First-principles data

tetragonal Fe2B [I4/mcm], single point on the r2SCAN geometry; RPA; energy of formation -0.24 eV per atom [measured: formation enthalpy -66.9 kJ/mol (at 298 K)]
rock salt SmTe [Fm-3m], explicit 4f valence electrons; PBEsol+U; energy of formation -1.72 eV per atom